DFT results

Ni3AgN in Pm-3m, -3% (001) biaxial strain by PET-OMat-S (machine-learned potential) -> V/N 10.8 A^3/atom
B11 TiAg in P4/nmm by HISS -> V/N 17.2 A^3/atom [experiment: TiAg (P4/mmm): volume = 17.17 Å³/atom (diffraction)]
BaAg2TiF8 in P2/m by HSE -> calculated band gap 3.73 eV
MnCo3Ga4 in P4/mmm by rVV10 -> V/N 12.5 A^3/atom
MgZr3As in Pm-3m by HSE -> calculated band gap 0.00 eV
chalcopyrite ZnSnAs2 in I-42d, -2.4% uniaxial strain along [001] by M08-SO -> calculated lowest direct bandgap 1.881 eV [experiment: unstrained ZnSnAs2 (I-42d): band gap = 0.59 eV (single crystal)]
Au2ZnSiTe4 in I-4 by GW (G₀W₀@r²SCAN) -> calculated band gap 0.57 eV
ScZn3GaSe6 in R3m by PBE0 -> V/N 23.8 A^3/atom
Sc3AlN4 in Cmmm by mTASK -> calculated lowest direct bandgap 1.189 eV
Be4SO3 in Amm2 by r²SCAN+D3(BJ) -> calculated band gap 3.58 eV
BSi2As in I-42d, +0.5% (100) biaxial strain by HSE -> calculated band gap 0.61 eV
InGaZnO4 (IGZO) in R3m, -1% (0001) biaxial strain by PBEsol on HSE06 bands + spin-orbit coupling -> 300 K electron mobility averaged over x, y and z 332.0 cm²/Vs, electron mobility at 300 K averaged over directions in the strained plane 347.6 cm²/Vs, electron mobility μ_⊥ (perpendicular to the strained plane, T = 300 K) 300.7 cm²/Vs [experiment: InGaZnO4 (amorphous): electron mobility = 15 cm²/(V s) (Hall mobility, high-quality film, as deposited, 3-5e19 carriers per cm3)]
Rh2PdAuNi4Ge4 in I4mm by GGA-PBEsol -> density of states N(E) averaged over approximately E_F ± 0.4 eV 0.311 states/eV per atom, G_VRH 54.17 GPa, E_VRH 148.9 GPa, ω_max(Γ) of the simulation cell 316.6 1/cm, ΔE_mix vs. P4mm RhPdNi2Ge2 and P4mm RhAuNi2Ge2 -5.473 meV/atom, Voigt-Reuss-Hill Poisson ratio ν_VRH 0.374
Mg2CdZnSe3S in Cm by PBEsol+D3 (remark: doubtful: it includes the strain energy of another functional's geometry) -> ΔE_mix vs. I-42m Mg2CdZnSe4 and I-42m Mg2CdZnS4 3.132 meV/atom
MoTaS2Se2 in P-6m2 by r²SCAN+D3(BJ) -> V/N 19.9 A^3/atom
Ge5Si in P3m1 by HSE -> calculated band gap 1.04 eV